DFT results

r2SCAN gives Y2Cu2O5 in I41/amd a magnetic moment per atom of 0.00 μB/atom.
PBE predicts that Tb2Pt3AuGe2 in P21 (no spin) has a bulk modulus of 125 GPa.
r2SCAN+rVV10 predicts that K2CuTaS4 in C2 has a volumetric mass density of 3.65 g/cm^3, an E_compound − E_competing phases of -4 meV/atom and a crystal binding energy relative to isolated atoms of 4.57 eV/atom.
r2SCAN gives VCrH4 in I41/amd an E_f of -0.17 eV/atom.
r2SCAN+rVV10 predicts that RbAuTe in Pnma has a magnetic moment per atom of 0.00 μB/atom.
r2SCAN+rVV10 predicts that BaAuO2Br in Ama2 has a volume per atom of 21.6 Å3/atom.
r2SCAN gives Bi3ThO4F5 in P21/m an E_f of -2.66 eV/atom.
PBE predicts that Pd6AgGa3 in C2/m (no spin) has a volumetric mass density of 10.31 g/cm^3, a crystal binding energy relative to isolated atoms of 3.77 eV/atom and a DOS(EF) of 0.32 per eV per atom.
HSE06 gives Ca3C2O5(SO4)2 in P2 a calculated Eg^dir of 7.11 eV.
r2SCAN+rVV10 predicts that Mn3Br8 in R-3m has a maximum local magnetic moment of 4.08 μB, a saturation magnetisation μ_0M_s of 0.52 T, an absolute value of the spin polarization at EF of 100 % and a FM stabilisation energy against the most favourable competing order of 9.9 meV per magnetic atom.
Experimentally, As (gray, R-3m) has a density of 5.78 g/cm³ (298 K). r2SCAN predicts that As in R-3m has a volumetric mass density of 4.37 g/cm^3, an E_compound − E_competing phases of -3 meV/atom and a crystal binding energy relative to isolated atoms of 2.87 eV/atom.
Measurements on MnO (phase not stated) find an ordered moment of 4.58 μB (for Mn, type-II antiferromagnetic phase). PBE+U predicts that MnO in Pbca has a maximum local magnetic moment of 4.03 μB, a saturation magnetisation μ_0M_s of 0.00 T and a FM stabilisation energy against the most favourable competing order of -108 meV per magnetic atom.
AFQMC on cohesion (against r2SCAN) predicts that PbZnF6 in R-3 has an AFQMC correction to the cohesive energy of 0.02 eV/atom.
r2SCAN+rVV10 gives NaNi2TeO6 in P1 an E_f of -1.25 eV/atom.
r2SCAN+rVV10 gives Ag3SeCl in R3 a magnetic moment per atom of 0.00 μB/atom.
G₀W₀@r2SCAN gives ThTiO4 in I41/amd a calculated minimum direct gap minus fundamental gap from G0W0, excluding exciton binding of 0.24 eV.
r2SCAN predicts that PdAu3Bi2 in R-3m has an E_f of -0.01 eV/atom.
r2SCAN gives FeIr in Pm-3m a magnetic moment per atom of 0.00 μB/atom.
In experiments on RbCoCl3 (P63/mmc), the ordered moment is 3.19 μB (for Co, give or take 0.14, the moment's component along c, at 1.5 K, by neutron diffraction, on a powder). r2SCAN+rVV10 gives rubidium cobalt trichloride in P4/mmm a maximum local magnetic moment of 2.50 μB, a saturation magnetisation μ_0M_s of 0.00 T and a FM stabilisation energy against the most favourable competing order of -174 meV per magnetic atom.
r2SCAN+rVV10 predicts that HfSCl in Pmmn (no spin) has a volume per atom of 21.6 Å3/atom.
r2SCAN gives BaSi(BO3)2 in R-3 a volumetric mass density of 4.26 g/cm^3, an E_compound − E_competing phases of 102 meV/atom and a crystal binding energy relative to isolated atoms of 6.49 eV/atom.
LDA gives NiNbSe3 in C2/m a volume per atom of 20.0 Å3/atom.
As measured, Rb2CuTaSe4 (Fddd) has a volume of 31.01 Å³/atom (diffraction). r2SCAN predicts that Rb2CuTaSe4 in Fddd has a volume per atom of 31.5 Å3/atom.
r2SCAN gives La2Ni3Cu14 in R-3m a volumetric mass density of 8.55 g/cm^3, an E_compound − E_competing phases of 13 meV/atom, a crystal binding energy relative to isolated atoms of 4.14 eV/atom and a DOS(EF) of 0.35 per eV per atom.
r2SCAN+rVV10 predicts that lithium pyrosilicate in P-421m has a shear modulus of elasticity of 62 GPa and a tensile modulus of 151 GPa.
r2SCAN predicts that YPdAuGe2 in I-4m2 has an E_f of -0.67 eV/atom.
r2SCAN+rVV10 gives Ta2CSe2 in P3m1 a volume per atom of 17.2 Å3/atom.
r2SCAN predicts that Sr3SnH2 in Cmcm has a volumetric mass density of 3.92 g/cm^3, an E_compound − E_competing phases of 1 meV/atom and a crystal binding energy relative to isolated atoms of 2.93 eV/atom.
In experiments on MgCr2O4 (Fd-3m), the volume is 10.33 Å³/atom (diffraction). r2SCAN gives magnesium chromite in Fd-3m a volume per atom of 10.3 Å3/atom.
r2SCAN predicts that EuSbO4 in C2/c has a magnetic moment per atom of 1.00 μB/atom.
r2SCAN predicts that Sc2Ni2GeTe in R3m has an E_f of -0.91 eV/atom.
r2SCAN predicts that SmPd2As2 in I4/mmm has a volumetric mass density of 9.07 g/cm^3, an E_compound − E_competing phases of 55 meV/atom and a DOS(EF) of 0.27 per eV per atom.